First-principles data

When CaLaAlO4 (I4mm, No. 107) is calculated with ensemble Monte Carlo (on r²SCAN's valleys corrected by HSE06), the peak electron drift velocity is 1.67 10⁷ cm/s, the electric field to reach 90% of the maximum electron drift velocity is 640 kV/cm, the longitudinal electron mobility (∥ E, Monte Carlo) is 89 cm² V⁻¹ s⁻¹, the mean electron energy ⟨E⟩ (F = 300 kV/cm) is 0.068 eV, the mean electron velocity over the first 50 nm of travel (E = 300 kV/cm) is 1.09 10⁷ cm/s and the electron drift velocity under an applied field of 300 kV/cm is 1.11 10⁷ cm/s. We ran Boltzmann equation in r²SCAN on LaScTeO6 (P-31c, No. 163) and found that its off-diagonal share of the lattice thermal conductivity at 300 K from r2SCAN Boltzmann transport is 5.25 %, its ratio of κL in the most conductive direction to that in the least conductive at 300 K (Boltzmann transport, r²SCAN) is 1.19, its lowest directional κL at 300 K (r2SCAN, phonon BTE) is 5.14 W m-1 K-1, its average relative linewidth ⟨Γ/ω⟩ at 300 K from the r2SCAN phonon Boltzmann equation is 1.39 %, its r2SCAN BTE lattice thermal conductivity at 300 K, averaged over x, y and z is 5.81 W m-1 K-1 and its isotropically averaged lattice contribution to the thermal conductivity for a crystallite size of 20 nm at 300 K (DFT, r2SCAN) is 2.87 W m-1 K-1. When Ti4V3 (P2_1/m, No. 11) is calculated with r2SCAN, the highest magnetic moment on any atom is 2.06 Bohr magnetons, the spontaneous magnetization is 0.00 T and the modulus of the electron spin polarization P(EF) is 0.00 %. When NaMg4Ga (Pmma, No. 51) is calculated with r²SCAN, for the best-conducting or the mean polarisation, the lowest plasmon energy for the most conductive or the average polarisation is 10.68 eV. When CdInSbTe (Pmm2, No. 25) is calculated with HSEsol, the calculated Eg is 0.58 eV. When Hf3B4 (Immm, No. 71) is calculated with r2SCAN, the spectral width of the hyperbolic region is 0.00 eV, the CIELAB chroma is 2, the lightness L* is 70, the CIELAB red–green component is 2, the b* color value (+ yellow, − blue) is 0.0 and the smallest principal plasma frequency ħω_p is 3.38 eV. We ran r2SCAN on MgZr5Ru6 (P-3m1, No. 164) and found that its bulk modulus B is 185 GPa. When CuIn2AsTe2 (Cc, No. 9) is calculated with HSE06, the volume per atom is 29.9 Å3/atom. When a (111)-oriented surface of Hf5VSi4 (P4/m, No. 83) is calculated with r2SCAN, the surface energy per unit area is 2.21 J/m^2. When RbC6 (P63/mmc) is calculated with r2SCAN, the modulus of rigidity (G) is 73 GPa and the modulus of elasticity is 181 GPa. When ordered Mg0.2Cd0.8O (P3m1, No. 156) is calculated with HSE06, the a-axis lattice thermal conductivity at 300 K (BTE, HSE06) is 13.37 W m-1 K-1, the BTE-calculated LTC along the b axis at 300 K using HSE06 is 13.37 W m-1 K-1, the c-axis lattice thermal conductivity at 300 K from the Boltzmann transport equation with HSE06 is 6.50 W m-1 K-1, the phonon mean-free-path at a normalised accumulated thermal conductivity of 0.5 at 300 K (Peierls–Boltzmann equation, HSE06) is 32.7 nm, the isotropic average of κl at 300 K in the absence of isotopic disorder (HSE06 Boltzmann transport calculation) is 11.60 W m-1 K-1 and the relative contribution of four-phonon processes to the scattering of heat-carrying modes at 300 K, from the Boltzmann transport equation with HSE06 is 14.1 %. We ran r2SCAN on Cu2Mn3TiS8 (R-3m, No. 166) and found that its modulus of rigidity (G) is 34 GPa and its modulus of elasticity is 90 GPa. We ran r2SCAN on kappa-phase Hf9W4S and found that its spectral width of the hyperbolic region is 0.00 eV, its CIELAB chroma is 5, its lightness L* is 78.3, its CIELAB red–green component is 0.00, its b* color value (+ yellow, − blue) is 5 and its smallest principal plasma frequency ħω_p is 1.95 eV. We ran r2SCAN on sudburyite (PdSb) (P6_3/mmc, No. 194) and found that its heat of formation is -0.43 eV per atom. We ran r2SCAN on GdTiSbO6 (P312) and found that its MFP below which phonons contribute 50% of κ_lat at 300 K (r²SCAN, BTE) is 38.0 nm and its 4ph scattering rate Γ_4ph normalised by the total rate for heat-carrying modes at 300 K (BTE with r2SCAN force constants) is 4.2 %. We ran r²SCAN0 on griceite (LiF) and found that its calculated Eg is 13.31 eV. Experiment gives it a band gap of 14.2 eV. We ran r2SCAN on ZrSnO3 (R3m, No. 160) (temperature: 300) and found that its lattice contribution to the c-axis thermal conductivity at 300 K from Boltzmann transport theory at the r2SCAN level is 5.28 W m-1 K-1. When Sr2AlNbO6 (Fm-3m, No. 225) (no spin) is calculated with r2SCAN, the ρ_calc is 5.50 g cm⁻³ and the energy of cohesion is 6.36 eV per atom. We ran r2SCAN on Au4Cd9 (I4/mmm, No. 139) and found that its ρ_calc is 10.56 g cm⁻³, its energy relative to competing phases is -1 meV per atom, its energy of cohesion is 1.98 eV per atom and its density of states at the Fermi level is 0.35 per eV per atom. We ran isotropic Eliashberg theory in r²SCAN on SmNi2Ge2 (I4/mmm, No. 139) (spin-orbit: if heavy) and found that its isotropic Eliashberg Tc (r2SCAN, SOC-corrected where applicable) is 0.7 K. When CuGeAsSe (R3m, No. 160) is calculated with Boltzmann equation in r²SCAN+rVV10 (remark: without scattering by electrons; metallic, and in good metals electrons carry most of the heat; the lattice part leaves out scattering by electrons, so may be too high), the ratio of κL in the most conductive direction to that in the least conductive at 300 K (Boltzmann transport, r²SCAN) is 1.26, the lowest directional κL at 300 K (r2SCAN, phonon BTE) is 12.75 W m-1 K-1 and the average κ_lat (r2SCAN+vdW, 300 K) is 14.97 W m-1 K-1. We ran r2SCAN on a (101)-oriented surface of NiIr3Si2 (P-4m2, No. 115) (no spin) and found that its surface energy per unit area is 2.11 J/m^2. When Ca5B3N6 (Im-3m, No. 229) is calculated with r²SCAN+rVV10, the bulk modulus B is 98 GPa. When La4MgTi3O12 (P-1, No. 2) is calculated with r2SCAN, the heat of formation is -3.54 eV per atom. When Al2SiTe (I-42d) (temperature: 600, carriers: electrons, doping: 19) is calculated with r2SCAN, the P-wave modulus M as provided to AMSET is 102 GPa. We ran r²SCAN+U on NiAlMo2O8 (P1, No. 1) and found that its calculated Eg is 1.19 eV. When a (110)-oriented surface of Ba2CaSn2N2 (P2_1/m, No. 11) is calculated with r2SCAN, the surface energy per unit area is 0.49 J/m^2. We ran HSE06 on BaNb4O10 (P1, No. 1) and found that its calculated Eg is 0.64 eV. We ran r²SCAN's bands fitted to HSE06's (with spin-orbit coupling) on tetragonal PbTiO3 (P4mm, No. 99) and found that its HSE06 band gap of the underlying bands, including spin–orbit coupling is 3.01 eV. When ordered CdSe0.2S0.8 (I-4, No. 82) is calculated with r2SCAN, the calculated Eg is 1.43 eV. When defect chalcopyrite CdAl2Te4 (I-4, No. 82) is calculated with DD-r²SCANH with spin-orbit coupling, the calculated Eg is 2.65 eV. When LaBiMn4O12 (P-31m, No. 162) (temperature: 300) is calculated with r²SCAN+U, the relative weight of four-phonon processes in the scattering of heat-conducting phonons at 300 K (r2SCAN+U Boltzmann transport) is 4.2 % and the mean free path at which the normalized cumulative κph reaches 0.5 at 300 K in r²SCAN+U BTE calculations is 40.9 nm.